First-principles data

CoAl7 [P2/m], -1.5% (001) biaxial strain; DFT-PBEsol; density of states within about 0.2 eV of the Fermi level 0.464 states/eV per atom; energy relative to the unstrained cell 3.514 meV/atom; mean in-plane stress, positive in tension -2.655 GPa
Fe2CoNi5 [Pmmm]; DFT (r2SCAN); magnetic moment 1.43 μB/atom
ZrSiSe [P4/nmm]; PET-MAD-S 1.6 (machine-learned potential); elastic constant C44 86.62 GPa; Poisson's ratio (Hill average) 0.204; longitudinal speed of sound in a polycrystal 5.602 km/s; transverse speed of sound in a polycrystal 3.416 km/s; elastic Debye temperature 422.7 K
ZrZn2 [Fd-3m], using the TaZn2 cell parameters; r2SCAN+SOC (remark: without LO-TO splitting); highest zone-center phonon 333 cm-1
Zr2Ti3N5 [R-3m], +4.5% shear, axes [0001] and [1-100]; DFT (LDA); calculated band gap 0.00 eV
MgAl2As2 [R-3m]; DFT-PBE; elastic constant C33 115.0 GPa; elastic constant C44 27.39 GPa
PbBi2RuO6 [Pmm2]; DFT (r2SCAN); volume 16.4 Å³/atom
Cs2Sr8Si3S5 [Fmm2]; DFT-PBEsol; calculated band gap 0.00 eV
hcp Zn; DFT (r2SCAN); volume 14.4 Å³/atom [lab value: volume = 15.21 Å³/atom (diffraction)]
Bi4S3Te3 [C2/m]; r2SCAN+rVV10; formation energy -0.33 eV/atom
CeCuBi [F-43m]; DFT-PBEsol (remark: doubtful); formation energy -0.35 eV/atom
NaFeO2 [C2/m], -0.5% (100) biaxial strain; WC+U; magnetic moment 0.00 μB/atom [lab value: unstrained NaFeO2 (R-3m): saturation moment per atom = 1.25 μB (in a saturating field, pulsed-field magnetization to 25 T)]
simple cubic Ge; DFT-PBEsol; volume 19.0 Å³/atom [lab value: Ge (Fd-3m): volume = 22.64 Å³/atom (298 K, diffraction)]
As2Sb2Se3Te3 [Cm]; PBEsol+D3(BJ) (remark: doubtful: it includes the strain energy of another functional's geometry); formation energy -0.07 eV/atom
CeRhIn5 [P4/mmm], -3.6% biaxial strain in the (001) plane, other dimensions held; DFT-PBE; density of states within about 0.2 eV of the Fermi level 0.911 states/eV per atom; spin polarisation near the Fermi level 41.75 %; largest spin moment on one atom 0.605 μB; energy relative to the unstrained cell 35.68 meV/atom; mean in-plane stress, positive in tension -7.062 GPa [lab value: unstrained CeRhIn5 (tetragonal HoCoGa5-type, P4/mmm): ordered moment = 0.59 μB (single crystal, for Ce, neutron diffraction refinement)]
BaSrSnTiO6 [Pmmm], +0.5% uniaxial strain along [001]; rigid-ion Morse (force field); energy relative to the unstrained cell 0.250 meV/atom; uniaxial stress, positive in tension 1.223 GPa
HfTaSi [Pnma], using the HfMoSi cell parameters; DFT-PBE; density of states within about 0.4 eV of the Fermi level 0.491 states/eV per atom
cubic GaAs, uniaxial [111] strain of -4.5%, laterally clamped; revPBE; lowest optical phonon at the zone centre (negative if imaginary) 262.7 cm⁻¹
CoNi4Si10 [C2/m]; DFT-PBE; density of states within about 0.4 eV of the Fermi level 0.215 states/eV per atom
Zr3S4 [Cmmm], -1.5% (100) biaxial strain; DFT-PBE (remark: doubtful); energy relative to the unstrained cell 4.682 meV/atom
Al2CS [R3m], biaxially strained by -3.6% in the (0001) plane, cell otherwise fixed; DFT-PBEsol (remark: doubtful); hole mass (harmonic mean over directions) 0.524 m_e
Cs4HgNi3F12 [R-3m]; PET-OMat-S (machine-learned potential); bulk modulus 43 GPa
ScAl3C3 [P6_3/mmc], +2.25% (0001) biaxial strain; DFT-PBEsol; energy relative to the unstrained cell 14.78 meV/atom; mean in-plane stress, positive in tension 9.287 GPa
InGaSb2 [P3m1]; PBE+D4; bulk modulus 46 GPa